DFT results

When Mn3Si in Pm-3n (at 4 GPa) is calculated with HSE06, the computed bandgap is 0.0 eV. In the lab, Mn3Si (Fm-3m) at ambient pressure shows a band gap of 0 eV (a metal, no gap).
When HfS3 in Cmcm is calculated with rev-vdW-DF2, the volume is 21 Å3/atom.
When C₃H₂₀N₄O₁₀ in Fmm2, no. 42 (under 3 GPa pressure) is calculated with r2SCAN+D3(BJ) (remark: without LO-TO splitting), the highest-frequency Γ mode without LO–TO splitting is 3526 1/cm.
When Sb₂Se₂S in R3m, no. 160 is calculated with r2SCAN+rVV10, the computed bandgap is 0.5 eV. Experimentally, Sb2Se2S (alloy, Pnma) has a band gap of 1.25 eV (nanostructure, optical absorption).